formula	symmetry	system	measured	functional	result
SrAl2ZrO6	R32	-	-	r2SCAN meta-GGA	lattice parameter a 5.262 Å; length of lattice vector c 12.78 Å; density ρ 5.343 g/cc; mean NN distance 1.958 Å
Li2O	Fm-3m	at 12 GPa	Li2O (Fm-3m) at ambient pressure: a = 4.61 Å (300 K, neutron diffraction), density = 2.02 g/cm³	r2SCAN meta-GGA	lattice parameter a 4.420 Å; density ρ 2.299 g/cc; mean NN distance 1.914 Å; min. Li–1NN distance 1.914 Å; maximum distance from Li to its first-shell neighbors 1.914 Å; relative volume variation -9.695 %
MoSeS	P-3m1	+0.8% equibiaxial strain in (0001)	-	r2SCAN+D3(BJ)	lattice parameter a 3.259 Å; length of lattice vector c 25.26 Å; density ρ 5.918 g/cc; mean NN distance 2.470 Å; min. S–1NN distance 2.422 Å; maximum distance from S to its first-shell neighbors 2.423 Å
Zr3Si5C8	P3m1	+2% uniaxial strain along [0001]	-	DFT (PBE)	lattice parameter a 3.247 Å; length of lattice vector c 22.47 Å; density ρ 4.130 g/cc; mean NN distance 1.972 Å; min. C–1NN distance 1.890 Å; maximum distance from C to its first-shell neighbors 2.123 Å
Li3TaO4	I4/mmm	-	-	DFT (PBEsol)	lattice parameter a 4.086 Å; length of lattice vector c 8.484 Å; density ρ 6.231 g/cc; mean NN distance 2.000 Å
PbZnBiBr	P-6m2	-	-	rev-vdW-DF2	lattice parameter a 3.600 Å; length of lattice vector c 21.12 Å; density ρ 7.868 g/cc; mean NN distance 2.907 Å
InAl3O6	Cm	-1% biaxial strain in the (001) plane	-	DFT (PBE)	lattice parameter a 12.28 Å; cell parameter along the b axis 3.039 Å; length of lattice vector c 5.896 Å; density ρ 4.516 g/cc; mean NN distance 1.830 Å; min. O–1NN distance 1.759 Å
YZnIn	Imma	uniaxial [010] strain of -3%	-	DFT (PBE)	lattice parameter a 5.638 Å; cell parameter along the b axis 5.784 Å; length of lattice vector c 8.122 Å; density ρ 6.749 g/cc; mean NN distance 3.002 Å; min. In–1NN distance 2.864 Å
NbPbS2	P63/mmc	-	-	DFT-LDA	lattice parameter a 3.313 Å; length of lattice vector c 17.55 Å; density ρ 7.251 g/cc; mean NN distance 2.551 Å
Ga4AlP2As3	R3m	-	-	DFT-LDA	lattice parameter a 3.914 Å; length of lattice vector c 47.89 Å; density ρ 4.646 g/cc; mean NN distance 2.383 Å; min. Ga–1NN distance 2.345 Å; maximum distance from Ga to its first-shell neighbors 2.429 Å
EuNi2Cd9	P6/mmm	-	-	PBE+U	lattice parameter a 8.956 Å; length of lattice vector c 3.852 Å
Si2CGe	R3m	-	-	DFT (PBE)	lattice parameter a 3.433 Å; length of lattice vector c 17.99 Å; density ρ 3.822 g/cc; mean NN distance 2.043 Å; min. Ge–1NN distance 2.293 Å; maximum distance from Ge to its first-shell neighbors 2.396 Å
WMo3	P4/mmm	-	-	DFT (PBEsol)	lattice parameter a 4.436 Å; length of lattice vector c 3.134 Å; density ρ 12.70 g/cc; mean NN distance 2.716 Å
TiTaRu2	Pmma	-	-	DFT (PBE)	lattice parameter a 4.437 Å; cell parameter along the b axis 3.087 Å; length of lattice vector c 8.927 Å; density ρ 11.71 g/cc; mean NN distance 2.661 Å
SnSiC2	P-4m2	-	-	DFT (PBE)	lattice parameter a 3.328 Å; length of lattice vector c 4.760 Å; density ρ 5.381 g/cc; mean NN distance 1.997 Å; min. Si–1NN distance 1.943 Å; maximum distance from Si to its first-shell neighbors 1.943 Å
Mn2SnMoO7	Cm	+1% equibiaxial strain in (001)	-	DFT-LDA	lattice parameter a 6.748 Å; cell parameter along the b axis 8.637 Å; length of lattice vector c 5.261 Å; density ρ 4.886 g/cc; mean NN distance 1.884 Å; min. Sn–1NN distance 1.954 Å